DFT results

At the PBEsol level, Ca2NiLi3Ga4 [P-4m2] shows a volume of 18.3 Å³ per atom.

Experimentally, unstrained Mn3Si (Heusler type, Fm-3m) has an ordered moment of 0.2 μB (for Mn, Mn II site, approximate). At the r²SCAN level, Mn3Si [Fm-3m] (+0.5% biaxial strain in the (001) plane) shows a density of states within about 0.2 eV of the Fermi level of 0.572 states/eV per atom, a mean Fermi velocity of 2.634 10⁵ m/s, a spin polarisation near the Fermi level of 59.88 % and a largest spin moment on one atom of 2.871 μB.

At the BLYP+SOC level, SbNiF6 [R-3] (at 1.5 GPa) shows a density of states within about 0.2 eV of the Fermi level of 0.284 states/eV per atom, a largest spin moment on one atom of 1.475 μB and a largest orbital moment on one atom, in size of 0.127 μB.

According to r²SCAN, MgHg3SeTe3 [P3m1] has a lowest optical phonon at the zone centre (negative if imaginary) of 18.78 cm⁻¹.

According to HSE06@PBE, HfSnO4 [Pmn2_1] (+3% [001] uniaxial strain) has a theoretical smallest direct gap of 4.063 eV.

When K3AlF6 (I41/a) is measured, the formation enthalpy is -3358.1 kJ/mol. According to SOGGA, cubic K3AlF6 (Fm-3m starting geometry) has a formation energy of -3.12 eV per atom.

As measured, Co (Fm-3m) has a volume of 11.17 Å³/atom (diffraction). According to PET-OMat-S (machine-learned potential), fcc Co has a volume of 10.9 Å³ per atom.

At the MACE-MPA-0 (machine-learned potential) level, LuTaN2O [P2_1/c] shows a bulk modulus of 180 GPa.